Computed values

γ-Nb4N3 [I4/mmm], +1.5% equibiaxial strain in (110), other strain components zero by PET-OMat-S (machine-learned potential) → energy relative to the unstrained structure 9.968 meV atom⁻¹, average in-plane stress (tensile positive) 8.294 GPa
ScLaO3 [P3m1] by PW91 → volume per atom 14.1 Å3/atom [experimental value: ScLaO3 (Pnma): volume 13.31 Å³/atom (diffraction)]
ZnMgSiGeO6 [R3] by rigid-ion Morse (force field) → volume per atom 9.5 Å3/atom
Fe3Ni2 [P4/mmm], -1.2% biaxial strain in the (001) plane by DFT-PBE → mean density of states in a window of roughly ±0.2 eV centred on EF 0.678 states/eV per atom, spin polarisation of the electronic states near the Fermi level -27.47 %, largest atomic spin magnetic moment 2.584 μB, energy relative to the unstrained structure 2.155 meV atom⁻¹, average in-plane stress (tensile positive) -2.541 GPa [experimental value: unstrained Fe0.6Ni0.4 (alloy, Fm-3m): ordered moment 2.44 μB (polycrystal, for Fe, 298 K, disordered, neutron scattering)]
NiPTe3 [C2/m] by PBE+D2 (remark: doubtful: it includes the strain energy of another functional's geometry) → formation energy 0.03 eV per atom
Ni2K2Si2O7 [P-31m] by PBE+U → magnetic moment per atom 0.00 μB/atom
TiZrSrBaO6 [Pmm2] by DFT-PBEsol → minimum optical phonon frequency ω_min at the Γ point (imaginary modes negative) 72.28 cm⁻¹
WMoO6 [P21], -1.5% uniaxial strain along [010] by HSE06@PBE → calculated bandgap 3.14 eV
monoclinic Ag2CO3, +4.5% equibiaxial strain in (100), other strain components zero by HSE06@PBE → calculated smallest valence-to-conduction band gap at the same k-point 2.706 eV
TaSiC2 [P63mc] by DFT (LDA) → crystallographic density Dx 8.104 g/cm^3, mean nearest-neighbour distance 1.942 Å, unit-cell parameter a 3.180 Å, length of lattice vector c 10.90 Å, mean bond length between the Ta site and its 4 nearest neighbours 2.059 Å
Al6P3As2Sb [P3m1] by DFT-PBEsol (remark: doubtful: the gap is so narrow that the bands may be inverted) → hole eff. mass (directional harmonic avg.) 0.278 m₀
δ-Al3Ni2 by DFT-PBEsol → mean density of states in a window of roughly ±0.2 eV centred on EF 0.284 states/eV per atom
Ge2Si3 [R3m], +2% biaxial strain in the (0001) plane by DFT-PBEsol (remark: doubtful: the gap is so narrow that the bands may be inverted) → electron effective mass m* 0.32 m₀
TiBi2SrO6 [P4/mmm] by DFT-r2SCAN → mean density of states in a window of roughly ±0.2 eV centred on EF 0.140 states/eV per atom, spin polarisation of the electronic states near the Fermi level -1.30 %, largest atomic spin magnetic moment 1.812 μB
In2TaScAs2 [F222], biaxial ε∥ = +0.75%, (001) plane by DFT-PBEsol → mean density of states in a window of roughly ±0.2 eV centred on EF 0.477 states/eV per atom, energy relative to the unstrained structure 1.207 meV atom⁻¹, average in-plane stress (tensile positive) 1.492 GPa
VTiGe4 [F222] by DFT-r2SCAN → longest V bond length in the first coordination shell 2.842 Å
Sr2ZnWO6 [Fm-3m], at 4 GPa by HSE06@PBE → calculated smallest valence-to-conduction band gap at the same k-point 4.908 eV
PtAl [P4/mmm] by DFT-PBEsol → volume per atom 14.3 Å3/atom
GeCrTe3, 2D form, +1% in-plane biaxial strain by DFT-PBE → largest atomic spin magnetic moment 2.866 μB, energy relative to the unstrained structure 1.500 meV atom⁻¹, average in-plane stress (tensile positive) 0.684 N/m
Al4CuRu [P4/mmm] by DFT-PBEsol → unit-cell parameter a 4.265 Å, length of lattice vector c 5.396 Å, crystallographic density Dx 4.610 g/cm^3, mean nearest-neighbour distance 2.518 Å
CoNi7Al8 [Pmmm], +1% biaxial strain in the (001) plane by DFT-PBEsol → magnetic moment per atom 0.03 μB/atom
MoNbTiSi6 [P2] by WC → mean density of states in a window of roughly ±0.2 eV centred on EF 0.337 states/eV per atom
ZrCl4 [P2/c] by PBE+D3(BJ) (remark: doubtful) → electron effective mass m* 3.17 m₀
Sn3MoS8 [R-3m], biaxial ε∥ = -1.2%, (11-20) plane by r2SCAN+rVV10 → magnetic moment per atom 0.17 μB/atom
TlAsF6 [R-3] by DFT-PBEsol → electron effective mass m* 1.02 m₀
WZrTe8 [P422], biaxial ε∥ = -1%, (110) plane by DFT-PBE → mean density of states in a window of roughly ±0.2 eV centred on EF 0.281 states/eV per atom
Pt2SSeTe2 [Pm] by rev-vdW-DF2 → formation energy -0.35 eV per atom
GeSi4 [R3m], [0001] axis strained uniaxially by -1% by DFT-PBE → ⟨ε⊥⟩ 0.165 %
MnAu [Pm-3m] by DFT-PBEsol → mean density of states in a window of roughly ±0.4 eV centred on EF 0.591 states/eV per atom, Γ-point frequency of the computational cell's topmost phonon branch 197.0 cm⁻¹, largest atomic spin magnetic moment 3.752 μB [experimental value: MnAu (distorted CsCl type, P4/mmm): ordered moment 3.5 μB (for Mn)]
tetragonal LaOF [P4/nmm] by LAK → volume per atom 16.3 Å3/atom [experimental value: volume 16.32 Å³/atom (diffraction)]
NbTiGe2Si2 [C2] by DFT-PBE → formation energy -0.44 eV per atom
Hf2ZrTiS2Se6 [Cm], -1.5% biaxial strain in the (100) plane by DFT (LDA) → mean density of states in a window of roughly ±0.4 eV centred on EF 0.192 states/eV per atom